First-principles data

[PBEsol] vanadium(III) oxybromide (VOBr), isolated sheet, +0.75% in-plane biaxial strain: electronic density of states near the Fermi level (within about 0.2 eV) = 0.790 states/eV per atom, degree of spin polarisation around EF = 99.13 %, maximum spin magnetic moment on a single atom = 1.485 μB, energy difference ΔE with respect to the unstrained lattice = 1.105 meV per atom, mean in-plane stress (σxx + σyy)/2 (negative in compression) = 1.201 N/m
[PET-OMat-S (machine-learned potential)] HfTiO4 (P-4m2): cell volume per atom = 10.7 Å^3/atom
[PBEsol] HfSn₃O₈ (Cmmm), under 4.5 GPa: CBM effective mass = 0.21 m_e
[HSE06] lead scandium tantalate (Pb₂ScTaO₆) (Pmm2): calculated energy gap = 3.59 eV
[PBEsol] NbW₂ (Fmmm): lowest zone-center optical phonon frequency (negative if imaginary) = 121.3 1/cm
[PBE] Cu7Zn (P2/m) (remark: doubtful: it includes the strain energy of another functional's geometry): E_form = 0.00 eV/atom
[r2SCAN] KOs₂S₆ (Fd3̄m), under 8 GPa: cell volume per atom = 20.8 Å^3/atom
[PET-MAD-S 1.6 (machine-learned potential)] wurtzite AlN (P63mc), -1% uniaxial strain along [11-20]: energy difference ΔE with respect to the unstrained lattice = 1.061 meV per atom, uniaxial normal stress (compression negative) = -3.345 GPa
[PBEsol] cubic BZO (Pm3̄m), +0.8% axial strain in the [111] direction: direction-averaged optical dielectric constant = 4.918 [experiment: unstrained BaZrO3 (Pm-3m): electronic permittivity = 4]
[r2SCAN] TaNb2N3 (Immm), at 2 GPa: calculated energy gap = 0.00 eV
[PBEsol] Ni₅Al₃ (Cmmm): cell volume per atom = 11.3 Å^3/atom
[LDA] MoMnP₂ (P3̄m1): electronic density of states near the Fermi level (within about 0.2 eV) = 0.468 states/eV per atom, Fermi velocity averaged over the Fermi surface = 4.042 10⁵ m/s, degree of spin polarisation around EF = -4.14 %, maximum spin magnetic moment on a single atom = 1.686 μB
[PBEsol+D3(BJ)] ordered GaP₀.₅As₀.₅ (P3m1): cell volume per atom = 21.1 Å^3/atom
[rev-vdW-DF2] ordered InSe₀.₇₅S₀.₂₅ (P6̄m2): cell volume per atom = 29.2 Å^3/atom
[MACE-MPA-0 (machine-learned potential)] ordered Mg₀.₅Zn₀.₅PbSb₂ (I4̄): shear modulus (VRH average) = 8.90 GPa, VRH Young's modulus = 24.89 GPa, C11 = 46.72 GPa, C12 = 35.30 GPa, C13 = 37.77 GPa, C33 = 51.77 GPa
[PBEsol] Na₃BrI₂ (P4/mmm): calculated minimum direct band gap = 2.469 eV
[PBEsol] nickel antimonide (NiSb) (F4̄3m): E_form = 0.23 eV/atom [experiment: NiSb (P63/mmc): formation enthalpy = -70.61 kJ/mol (powder, 298 K, high-temperature direct synthesis calorimetry)]
[PBE] CaH₄ZnO₄, isolated sheet, +0.5% in-plane biaxial strain: CBM effective mass = 0.61 m_e
[SCAN] Au₃Pd₄Sn₂ (P3̄m1) (remark: doubtful): electronic density of states near the Fermi level (within about 0.2 eV) = 0.687 states/eV per atom
[TPSS] Au₃Sn (Fm3̄m) (remark: doubtful): Fermi velocity averaged over the Fermi surface = 11.31 10⁵ m/s
[PBEsol] TiCoSi (P-62m), -0.75% uniaxial strain along [0001]: cell volume per atom = 12.6 Å^3/atom
[PBEsol] TlCrF₃ (P4/mmm), in the unit cell of KCrF₃: calculated energy gap = 0.00 eV
[GFN1-xTB (tight binding)] platinum(IV) sulfide (PtS₂) (P3̄m1): lowest zone-center optical phonon frequency (negative if imaginary) = -203.7 1/cm
[PBE] PtNi₂Cu₄ (R3m): length of lattice vector a = 2.615 Å, c = 43.86 Å, mass density = 10.87 g/cm^3, average nearest-neighbor distance = 2.533 Å, min. Cu–1NN distance = 2.509 Å, first-shell Cu bond distance (max.) = 2.717 Å